DFT results

W2Pd2AgAu (Imma) by r2SCAN meta-GGA -> volume 16.0 Å³ per atom
BaPdPb3 (I4mm) by BEEF-vdW -> volume 32.0 Å³ per atom
La4SnPbGe4 (P4/m) by PET-OMat-S (machine-learned potential) -> volume 27.1 Å³ per atom
MgCdZnHgTe4 (Pmm2), +2% uniaxial strain along [010] by PET-MAD-S 1.6 (machine-learned potential) -> volume 33.4 Å³ per atom
La3Ni2Sn7 (Cmmm) by r2SCAN meta-GGA -> volume 24.8 Å³ per atom
Nb5Ru (P4/mmm) by DFT (PBEsol) -> volume 16.7 Å³ per atom
dysprosium disilicate (C2/m) by MS1 -> volume 13.2 Å³ per atom [observed: Dy2Si2O7 (P-1): volume 12.03 Å³/atom (293 K, diffraction)]
WNi4 (I4/m), -1.5% biaxial strain in the (110) plane by PET-OMAD-S (machine-learned potential) -> volume 11.1 Å³ per atom [observed: unstrained WNi4 (I4/m): volume 11.67 Å³/atom (diffraction)]
Au6InSb (I4/mmm) by HSE06 hybrid DFT -> volume 19.2 Å³ per atom
CH3N3O2S (P-1), +1% uniaxial strain along [001] by rVV10 -> volume 11.2 Å³ per atom [observed: unstrained CH3N3O2S (P-1): volume 11.45 Å³/atom (120 K, diffraction)]
Ta7Pt6 (R-3m) by DFT (PBEsol) -> volume 16.5 Å³ per atom
KAsSeTe (R3m) by r2SCAN meta-GGA -> volume 29.2 Å³ per atom
ordered MoS0.25Se0.75Te (Cm), at 2 GPa by rev-vdW-DF2 -> volume 21.7 Å³ per atom
BaLi4Sb2 (R-3m) by r2SCAN meta-GGA -> volume 24.8 Å³ per atom
ordered Ba0.5Sr0.5AgAs0.5Sb0.5 (Imm2) by SevenNet-0 (machine-learned potential) -> volume 29.3 Å³ per atom
Ta4SnC2As (P-6m2) by MS-B86bl -> volume 14.8 Å³ per atom
Ni2Al3 (I4/mmm), +2.4% uniaxial strain along [100] by MEAM (force field) -> volume 12.8 Å³ per atom
V2OF5 (C2), -1.2% biaxial strain in the (001) plane by r2SCAN meta-GGA -> volume 12.2 Å³ per atom
Lu3ScGe4 (Cm), +2% biaxial strain in the (010) plane by r²SCAN+rVV10 -> volume 20.9 Å³ per atom
KLiPb2S3 (Cm) by DFT (PBEsol) -> volume 30.4 Å³ per atom
BaSr4Y4 (I4/mmm) by DFT (PBEsol) -> volume 39.7 Å³ per atom
inverse Heusler Ti2FeGa (F-43m) by TM -> volume 13.7 Å³ per atom
rock-salt CdTe (Fm-3m), +0.75% biaxial strain in the (111) plane by DFT (PBEsol) -> volume 27.0 Å³ per atom [observed: unstrained CdTe (F-43m): volume 34.01 Å³/atom (diffraction)]
K2NiF4-type Ca2GeO4 (I4/mmm), +1.5% uniaxial strain along [110] by vdW-DF-cx -> volume 12.0 Å³ per atom [observed: unstrained Ca2GeO4 (Pnma): volume 14.46 Å³/atom (295 K, diffraction)]